Calculated properties

[SevenNet-0 (machine-learned potential)] WMnFe4 (space group P63mc) (remark: without LO-TO splitting): highest zone-center phonon = 398 cm-1
[DFT-PBE] C14 Laves phase Fe2Ti: volume = 12.8 Å³/atom [lab value: volume 13.00 Å³/atom (diffraction)]